SrLaGaO4 [I4mm], +1% uniaxial strain along [110]
functional: DFT-PBEsol
wavenumber of the lowest-lying optical phonon at the Brillouin zone centre (negative if imaginary): 85.60 cm-1
relative permittivity εr (electronic contribution, averaged over directions): 4.526
polarization-averaged long-wavelength refractive index: 2.127
lab value: unstrained SrLaGaO4 (tetragonal K2NiF4 type, I4/mmm): electronic permittivity 4.05 (single crystal, along c, 10 K, far-infrared reflectance); unstrained SrLaGaO4 (alloy, I4/mmm): refractive index 2.0189 (in the basal plane, ellipsometry at 488 nm)

HfO2 [P42/nmc], +0.5% uniaxial deformation along [001]
functional: DFT-PBE
wavenumber of the lowest-lying optical phonon at the Brillouin zone centre (negative if imaginary): 36.26 cm-1
relative permittivity εr (electronic contribution, averaged over directions): 5.013
lab value: unstrained HfO2 (phase not stated): electronic permittivity 4 (refractive index squared)

ordered Si0.5Ge0.5 [Cm], (010)-plane biaxial strain: -1.6%
functional: Tersoff (force field)
wavenumber of the lowest-lying optical phonon at the Brillouin zone centre (negative if imaginary): 141.2 cm-1

TaTe2 [R-3m], -1.5% uniaxial deformation along [11-20]
functional: PBE+D3(BJ)
wavenumber of the lowest-lying optical phonon at the Brillouin zone centre (negative if imaginary): 110.3 cm-1

AlSc3Zn2O8 [R-3m]
functional: SevenNet-0 (machine-learned potential)
wavenumber of the lowest-lying optical phonon at the Brillouin zone centre (negative if imaginary): 127.7 cm-1

Nb3ZrO8 [P2/m]
functional: SevenNet-0 (machine-learned potential)
wavenumber of the lowest-lying optical phonon at the Brillouin zone centre (negative if imaginary): 54.58 cm-1

PtPdBr4 [Pc]
functional: DFT-PBEsol
wavenumber of the lowest-lying optical phonon at the Brillouin zone centre (negative if imaginary): 32.27 cm-1

Nb7TiN8 [Cmmm]
functional: PET-OMAD-S (machine-learned potential)
wavenumber of the lowest-lying optical phonon at the Brillouin zone centre (negative if imaginary): -172.3 cm-1

ordered IrGe0.125Si0.875 [R3]
functional: MACE-MPA-0 (machine-learned potential)
wavenumber of the lowest-lying optical phonon at the Brillouin zone centre (negative if imaginary): 89.50 cm-1

GeS [R3m], -1.5% biaxial strain in the (0001) plane
functional: RPBE
remark: doubtful: it relaxed to a cell whose proportions differ from the given one's by over 8%
wavenumber of the lowest-lying optical phonon at the Brillouin zone centre (negative if imaginary): 154.3 cm-1

HfZrPb2O6 [Pmm2]
functional: SevenNet-0 (machine-learned potential)
wavenumber of the lowest-lying optical phonon at the Brillouin zone centre (negative if imaginary): -60.41 cm-1

Zn3CdS2Se2 [P3m1], fixed MgZn3S2Se2 cell
functional: PET-OMAD-S (machine-learned potential)
wavenumber of the lowest-lying optical phonon at the Brillouin zone centre (negative if imaginary): 34.68 cm-1